First-principles data

Crystal, Symmetry, System, experiment, Functional, V/N [Å³ per atom]
La1 Si4 Zr3, Pm, -, -, r²SCAN, 19.6
Mg1 O6 Sn5, P4mm, -, -, rev-vdW-DF2, 17.9
Ni1 Pd1 Si2, P2_1, -, -, LDA, 12.4
As2 Cr1 Fe1, Pmc2_1, -, -, MACE-MPA-0 (machine-learned potential), 14.3
In2AlPAs2, Cm, -, -, PBE+D3(BJ), 25.4
YGa2BN4, P3m1, -, -, PET-MAD-S 1.6 (machine-learned potential), 11.7
rock-salt ZnO, Fm-3m, "biaxial ε∥ = -1%, (111) plane", "unstrained ZnO (P63mc): volume = 11.90 Å³/atom (293 K, diffraction)", SevenNet-l3i5 (machine-learned potential), 10.1
CdIn2SiO6, P-6m2, -, -, r²SCAN, 12.8
Al7 As4 Sb3, R3m, "biaxial ε∥ = -4.5%, (0001) plane", -, MACE-MPA-0+D3(BJ) (machine-learned potential), 23.7
O5 Sb2, P2_1/c, at 2.5 gigapascals, O5 Sb2 (C2/c) at ambient pressure: volume = 11.37 Å³/atom (diffraction), r²SCAN, 11.3
Bi2 Fe1 Ni1, Cmmm, +2.4% uniaxial deformation along [100], -, MACE-MPA-0 (machine-learned potential), 20.5
Ge2 Nb1 Ni1 Si2, C2, at 5 gigapascals, -, PET-OMAD-S (machine-learned potential), 14.0
As3 Ga3 In1 Sb1, Amm2, -, -, MACE-MPA-0 (machine-learned potential), 26.7
C7 Ge1 Si8, P3m1, -, -, rev-vdW-DF2, 11.9
Ba1 Ga4 Mg1, Pmmm, -, -, PBE, 25.2
SnPbGe2, P-4m2, -, -, PBEsol, 30.0
InVO4, Cmmm, -, InVO4 (Cmcm): volume = 13.53 Å³/atom (diffraction), PBEsol, 11.2
MoFeIr2B2, Pmn21, -, -, PBEsol, 11.3
NaMo3Se3, P63/m, -1% biaxial strain in the (11-20) plane, -, SevenNet-0 (machine-learned potential), 21.5
Ge3 Sc2 Te6, R3m, -, -, LDA, 26.8
Br1 Cs3 I2, I4/mmm, "biaxial ε∥ = -2.25%, (001) plane", -, PBEsol, 50.8
Ge1 Os1, P2_13, -, -, PET-OMAD-S+D3(BJ) (machine-learned potential), 14.0
Al4 Cu1 Rh1, I422, -, -, LDA, 14.6
O4 Ta1 Y1, P-4m2, at 4 gigapascals, O4 Ta1 Y1 (P2/c) at ambient pressure: volume = 12.22 Å³/atom (diffraction), PET-OMAD-S (machine-learned potential), 11.0
CdHg3Zn2O6, P3m1, at 9 GPa, -, PBEsol, 13.8
O2 Zr1, Pnma, -, O2 Zr1 (P21/c): volume = 11.74 Å³/atom (diffraction), PBE, 21.5
Al1 Ga1 In2 Lu2 N6, Pm, -, -, PBE, 11.9
In2Al3P5, Imm2, +2% biaxial strain in the (100) plane, -, GFN1-xTB (tight binding), 23.9
4H-SiC, -, +1% uniaxial deformation along [0001], unstrained SiC (R3m): volume = 10.33 Å³/atom (diffraction), PBE+D3(BJ), 10.4
Al3As2PO12, C2, -, -, PBE, 14.3
Co2 Hf1 V2, I4/mmm, -, -, PET-OMat-S (machine-learned potential), 14.6
PbSi3C2Ge2, P3m1, at 15 GPa, -, PET-OMat-S (machine-learned potential), 14.5